Simulation summary

Compound; Space group; Case; experimental value; Theory; Remark; Result
PtPd2NiSi2; P3m1; -; -; PET-OMat-S (machine-learned potential); -; ΔH_f -0.55 eV atom⁻¹
NbMoPt2; Pm; (001) plane strained biaxially by -2%; -; DFT-r2SCAN; -; "length of lattice vector a 5.531 Å; b 4.464 Å; c 5.940 Å; ρ_calc 15.31 g/cm3; mean nearest-neighbour distance 2.711 Å; distance from niobium to the closest atom in its first coordination shell 2.662 Å"
1T-TiTe2; -; -; bulk modulus = 28.6 GPa (1T, CdI2-type trigonal, powder, high-pressure synchrotron XRD); PBE+D3(BJ); -; bulk modulus B_0 42 GPa
CuInSe2; Amm2; -; CuInSe2 (I-42d): volume = 24.29 Å³/atom (diffraction); DFT-PBEsol; -; volume per atom 24.9 Å^3/atom
HgZnS2; Cm; (001) plane strained biaxially by +0.8%; -; Stillinger-Weber (force field); -; "total energy per atom referenced to zero strain 0.877 meV/atom; avg. in-plane stress (+ = tension) 0.779 GPa"
wurtzite AlN; -; (11-20) plane strained biaxially by +2.4%; "unstrained AlN (P63mc): density = 3.257 g/cm³; unstrained AlN (wurtzite, P63mc): a = 3.111 Å"; DFT-PBEsol; -; "length of lattice vector a 3.160 Å; c 5.103 Å; ρ_calc 3.144 g/cm3; mean nearest-neighbour distance 1.906 Å; distance from aluminum to the closest atom in its first coordination shell 1.906 Å; longest Al bond length in the first coordination shell 1.933 Å"
Ge3Si; P-6m2; +2% uniaxial deformation along [0001]; -; Tersoff (force field); -; min. optical phonon freq. at Γ (imag. as negative) 77.58 cm^-1
SnSSe; P6_3mc; (0001) plane strained biaxially by -0.8%; -; PBE+D3(BJ); doubtful; ⟨ε_∞⟩ 10.15
Ga3AlO6; R3; -; -; SevenNet-l3i5 (machine-learned potential); -; ΔH_f -2.11 eV atom⁻¹
Cr2PbGeI2; -; two-dimensional (2D) nanosheet; -; DFT-PBE; -; magnetization M 1.36 μB/atom
InGa3Se3S; P3m1; (0001) plane strained biaxially by -2%; -; optB88-vdW; -; hole effective mass (harmonic mean over directions) 0.290 m0
Au3InSn4; P-3m1; ε_biax = -2.25% in the (11-20) plane, all other strains zero; -; PET-MAD-S 1.6 (machine-learned potential); -; "total energy per atom referenced to zero strain 9.804 meV/atom; avg. in-plane stress (+ = tension) -3.058 GPa"
LiCoSi2O6; Cc; -; -; PBE+U; -; maximum local spin moment 3.070 μ_B
WPt; P4/mmm; -1.5% uniaxial strain along [110]; -; PET-OMat-S (machine-learned potential); -; "total energy per atom referenced to zero strain 2.058 meV/atom; σ (uniaxial, tension positive) -2.833 GPa"
ScCu2; I4/mmm; (001) plane strained biaxially by +1.6%; -; DFT-r2SCAN; -; min. optical phonon freq. at Γ (imag. as negative) 145.4 cm^-1
Sr2SnTiO6; I4/m; (100) plane strained biaxially by -1%; -; DFT-PBEsol; -; "min. optical phonon freq. at Γ (imag. as negative) -67.43 cm^-1; ⟨ε_∞⟩ 4.962; long-wavelength refractive index n_∞ averaged over polarisation directions 2.227"
Co2Cd2N; Cmmm; -; -; PET-OMat-S (machine-learned potential); not the ground state; ΔH_f 0.34 eV atom⁻¹
KSb2NbO6; P4mm; -; -; r2SCAN+rVV10; -; calculated smallest valence-to-conduction band gap at the same k-point 1.429 eV
Nb5Ge3; I4/mcm; -; -; PET-OMAD-S (machine-learned potential); -; volume per atom 16.3 Å^3/atom
Co9Ag; Amm2; -; -; r2SCAN+rVV10; -; "density of states N(E) averaged over approximately E_F ± 0.2 eV 0.724 states/eV per atom; spin polarisation near the Fermi level -66.03 %; maximum local spin moment 1.989 μ_B"
WMoCo6; P-6m2; +1% biaxial strain in the (0001) plane, other dimensions held; -; PET-OMat-S (machine-learned potential); -; "total energy per atom referenced to zero strain 3.980 meV/atom; avg. in-plane stress (+ = tension) 5.497 GPa"
Pb2HfTiO6; P4mm; (100) plane strained biaxially by -1.5%; -; DFT-PBE; -; electron effective mass m* 0.52 m0
Ca2GaSbO6; P4/mmm; -; -; DFT-r2SCAN; doubtful: the cell is unstable against strain in DFT; "c44 54.34 GPa; Voigt-Reuss-Hill Poisson ratio ν_VRH 0.292; polycrystalline longitudinal elastic wave velocity v_l 7.458 km/s; v_t (polycrystal) 4.045 km/s; Θ_D (elastic) 589.9 K"
wurtzite CdS; P6_3mc; -; bulk modulus = 59 GPa (hexagonal, 293 K, polycrystal average from single-crystal data); DFT-PBE; -; bulk modulus B_0 53 GPa